Formula & Symmetry & Functional & Cell volume per atom [A^3/atom] & measured \\
\hline
alpha-AlPO$_4$ & - & PBE & 14 & volume = 12.88 Å³/atom (298 K, diffraction) \\
ordered MgScAl$_{0.5}$Ga$_{0.5}$O$_4$ & No. 6 & PBEsol & 11 & - \\
Pt1 Sc2 Zn1 & No. 225 & PBE & 18 & - \\
Ag1 Li1 Ta2 Te6 & No. 12 & PBEsol & 25 & - \\
Cs2SnBr2I4 & I4/mmm & PET-OMat-S (machine-learned potential) & 46 & - \\
Bi1 Sb1 Sn1 Te4 & No. 160 & LDA & 32 & - \\
GaAlN2 & Pmn21 & LAK & 11 & - \\
2H-SnS$_2$ & - & r2SCAN+D3(BJ) & 23 & - \\
thortveitite-type In$_2$Si$_2$O$_7$ & - & vdW-DF2 & 13 & volume = 11.89 Å³/atom (300 K, diffraction) \\
ordered Ga$_{0.5}$Al$_{0.5}$Sb & No. 160 & SevenNet-0 (machine-learned potential) & 30 & - \\
InAlAsP & Cm & PET-OMAD-S (machine-learned potential) & 24 & - \\
In1 S1 Sb1 Te2 & No. 160 & PBE+D3(BJ) & 28 & - \\
Hg2 Mg3 O6 Zn1 & No. 5 & MACE-MPA-0 (machine-learned potential) & 14 & - \\
Ge2 Pt1 Ti1 & No. 31 & PET-MAD-S 1.6 (machine-learned potential) & 17 & - \\
Al1 Ga1 In1 O6 Sc1 & No. 146 & MACE-MPA-0 (machine-learned potential) & 11 & - \\
ordered Mg$_{0.5}$Cd$_{0.5}$S$_{0.5}$Se$_{0.5}$ & No. 160 & PBE & 26 & - \\